First-principles data

* Mo$_4$Se$_5$STe$_2$ (space group P1, no. 1): DD-r2SCANH calculated energy band gap 1.2 eV
* In$_3$Al$_2$P$_4$Sb (space group Imm2, no. 44), uniaxially strained by +1.6% along [100]: hybrid DFT (HSE06) calculated energy band gap 1.3 eV
* Cd$_5$ZnS$_4$Te$_2$ (space group P3m1, no. 156): hybrid DFT (HSE06) calculated energy band gap 0.7 eV
* beta-Ga$_2$O$_3$ (space group C2/m, no. 12), uniaxially strained by +1% along [010]: PBE0 calculated energy band gap 4.9 eV; vs measured: unstrained Ga2O3 (C2/m): band gap = 4.87 eV (single crystal)
* CaHOF (space group Pmn21): HISS calculated energy band gap 7.9 eV
* CsCl-type LaZn (space group Pm-3m): hybrid DFT (HSE06) calculated energy band gap 0.0 eV; vs measured: band gap = 0 eV (B2, a metal, no gap)
* ordered In$_{0.25}$Al$_{0.75}$P (space group Amm2, no. 38), constrained to the InAl$_3$As$_4$ lattice: GLLB-SC calculated energy band gap 2.7 eV
* MgTaGe (space group P4/nmm, no. 129): hybrid DFT (HSE06) calculated energy band gap 0.0 eV
* PtAg$_3$ (space group Pm-3m, no. 221), (111) plane strained biaxially by +1%: LDA (VWN) calculated energy band gap 0.0 eV
* CaGa2B2O7 (space group R32): DD-RSH-CAM calculated energy band gap 8.5 eV
* In$_2$Al$_5$As$_5$P$_2$ (space group R3m, no. 160): hybrid DFT (HSE06) calculated energy band gap 1.6 eV
* Cd2Hg2ZnSe5 (space group Cm), +1.5% biaxial strain in the (001) plane, other dimensions held: LC-ωPBE calculated energy band gap 5.3 eV
* Sr2AlGa3S4Se4 (space group Pm): r2SCAN+D4 calculated energy band gap 2.9 eV
* Hf$_2$NbN$_2$ (space group R-3m, no. 166): hybrid DFT (HSE06) calculated energy band gap 0.0 eV
* spinel Mg$_2$GeO$_4$, uniaxially strained by +1.5% along [001]: DFT (r2SCAN) calculated energy band gap 4.1 eV; vs measured: Mg2GeO4 (spinel, Fd-3m): optical gap = 5.1 eV (film, spectroscopic ellipsometry)
* Ba$_2$CdTeO$_6$ (space group R-3, no. 148): DD-RSH-CAM calculated energy band gap 4.3 eV; vs measured: Ba2CdTeO6 (I4/m): band gap = 3.3 eV (powder, diffuse reflectance)
* PbTi2O5 (space group Pmmn), at 4.5 GPa: hybrid DFT (HSE06) calculated energy band gap 3.1 eV
* Cl₄F₄KRb₃ (space group Amm2, No. 38), strained +1.8% in shear between [001] and [100]: HLE17 calculated energy band gap 3.6 eV
* Ba$_3$W$_2$O$_9$ (space group R-3m, no. 166): DD-RSH-CAM calculated energy band gap 5.4 eV
* beta-PbO$_2$, (100) plane strained biaxially by -1.2%: QSGW (remark: doubtful: the step to a band edge, which was taken from another method's bands, may not hold here) calculated energy band gap 0.7 eV; vs measured: unstrained PbO2 (β, P42/mnm): optical gap = 1.7 eV
* LiYCl4 (space group C2/m): rVV10 calculated energy band gap 3.5 eV
* CuAu-I-type MnPd, (001) plane strained biaxially by -0.5%: hybrid DFT (HSE06) calculated energy band gap 0.0 eV
* CaMoO$_4$ (space group P2/c, no. 13): hybrid DFT (HSE06) calculated energy band gap 4.5 eV; vs measured: CaMoO4 (tetragonal scheelite, I41/a): band gap = 4.5 eV (single crystal, optical absorption)
* Sr2YSbO6 (space group C2/m), on the lattice of Sr2ScSbO6: DFT (PBEsol) calculated energy band gap 4.4 eV